Formula & Symmetry & Case & Method & Average volume per atom [Å³/atom] & observed \\
\hline
Cu₅NiSn₂ & #6 & uniaxially strained by -0.8% along [001] & PET-OMat-S (machine-learned potential) & 14.1 & - \\
Ag₂Ti₇Cr₂O₁₉ & #12 & - & PBE+U & 12.0 & - \\
ordered Sn₀.₂₅Si₀.₇₅ & #42 & - & GFN1-xTB (tight binding) & 25.4 & - \\
Pt₂Co₂SiGe₃ & #6 & - & PET-OMat-S (machine-learned potential) & 14.7 & - \\
W₆RhPt & #123 & -1% isotropic strain within the (001) plane & DFT-PBEsol & 15.2 & - \\
NaGe₅ & #113 & - & DFT-r2SCAN & 20.6 & - \\
ScGaO₃ & #161 & - & PET-MAD-S 1.6 (machine-learned potential) & 10.6 & - \\
Ga3As2Sb & P2/m & - & DFT-PBEsol & 20.2 & - \\
Zr₂Ni & #140 & - & DFT (LDA) & 17.2 & volume 18.32 Å³/atom (diffraction) \\
Sr₂ZrSnO₆ & #83 & -1% isotropic strain within the (110) plane & DFT-PBEsol & 13.4 & - \\
W₆PtAg & #200 & - & DFT-PBEsol & 15.6 & - \\
Cs2AgBiF6 & Fm-3m & - & PBEsol+D3(BJ) & 19.6 & - \\
PbSnZr₂O₆ & #123 & - & DFT (LDA) & 13.9 & - \\
15R-zinc sulfide & - & - & PET-OMat-S (machine-learned potential) & 20.2 & volume 19.85 Å³/atom (15-layer polytype, diffraction) \\
AuAgZn₂ & #225 & - & DFT-r2SCAN & 15.5 & volume 15.60 Å³/atom (diffraction) \\
LiBSiO4 & I-4 & - & DFT-PBE & 9.7 & volume 9.29 Å³/atom (diffraction) \\
hafnium diselenide & #194 & - & rev-vdW-DF2 & 24.9 & - \\
zinc & #69 & - & DFT-r2SCAN & 14.8 & Zn (P63/mmc): volume 15.21 Å³/atom (diffraction) \\
IrCo3 & Pm-3m & - & PET-OMat-S (machine-learned potential) & 11.8 & - \\
wurtzite GaSb & P63mc & - & PBE+D3 & 29.8 & - \\
bcc potassium & - & - & PET-OMAD-S (machine-learned potential) & 70.5 & volume 71.77 Å³/atom (66 K, diffraction) \\
ordered InP₀.₅As₀.₅ & #115 & under 2 GPa pressure & rSCAN & 26.3 & - \\
W₄Mo₂Ir₃Ag₃ & #6 & -2% isotropic strain within the (001) plane & DFT-PBEsol & 14.8 & - \\
InAuO & Cmme & - & DFT-r2SCAN & 20.3 & - \\